DFT results

Formula & Space group & System & Theory & Remark & Result & expt. \\
\hline
half-Heusler BiNiY & - & ε_biax = +1.5% in the (001) plane & GGA-PBEsol & - & volume 22.3 Å³ per atom & - \\
Co2Pd & P-3m1 & -1.5% biaxial strain in the (0001) plane & DFT-LDA & - & volume 11.4 Å³ per atom & - \\
WC-type MoC & - & - & GGA-PBEsol & - & density of states within about 0.2 eV of the Fermi level 0.210 states/eV per atom; mean Fermi velocity 5.747 10⁵ m/s & - \\
beta-Si3N4 & - & initial structure: P63 & r²SCAN & doubtful: it includes the strain energy of another functional's geometry & energy relative to the P63/m structure -0.13 meV/atom & - \\
Ga3As2Sb & Imm2, no. 44 & ε_biax = +1.5% in the (001) plane & GGA-PBEsol & - & longest distance from Ga to its first shell of neighbours 2.652 Å; strain normal to the (001) plane -1.364 % & - \\
ordered In0.25Ga0.5Al0.25As & Cm, no. 8 & using the InGa2AlP4 cell parameters & DFT-LDA & - & theoretical band gap 1.16 eV & - \\
alpha-Pt2Si & - & (001) biaxial strain, ε_∥ = +1%, ε_⊥ = 0 & GGA-PBE & - & lowest optical phonon at the zone centre (negative if imaginary) 129.5 cm⁻¹ & - \\
HfSnO4 & Cmmm & - & revTPSS & - & theoretical smallest direct gap 2.254 eV & - \\
ordered Hg0.25Zn0.75S & P3m1, no. 156 & ε_biax = -1.5% in the (0001) plane & DFT-LDA & - & hole mass (harmonic mean over directions) 0.342 m_e & - \\
AgLaOS & P3m1, no. 156 & +1.2% uniaxial strain parallel to [1-100] & r²SCAN & - & volume 22.2 Å³ per atom & unstrained AgLaOS (P4/nmm): volume = 18.74 Å³/atom (diffraction) \\
L12 InLa3 & Pm-3m, no. 221 & ε_biax = -2% in the (110) plane & MACE-MPA-0 (machine-learned potential) & - & lowest optical phonon at the zone centre (negative if imaginary) 37.19 cm⁻¹ & - \\
NbMnB4 (niobium manganese boride) & Pmmm, no. 47 & - & DFT-LDA & - & net magnetic moment 0.00 μB per atom & - \\
NbP (niobium phosphide) & P-6m2, no. 187 & - & r²SCAN & - & volume 16.0 Å³ per atom & - \\
Ti2W2MoS10 & - & sheet, on the lattice of Nb2W2MoS10 & r²SCAN & doubtful: the gap is so narrow that the bands may be crossed or inverted & theoretical band gap 0.12 eV & - \\
CaCuS2 (calcium copper sulfide) & P4/mmm, no. 123 & - & revPBE & - & density of states within about 0.2 eV of the Fermi level 0.272 states/eV per atom; mean Fermi velocity 6.760 10⁵ m/s & - \\
cubic SrF2 & - & - & r²SCAN+D3(BJ) & - & mean electron effective mass 0.53 electron masses & - \\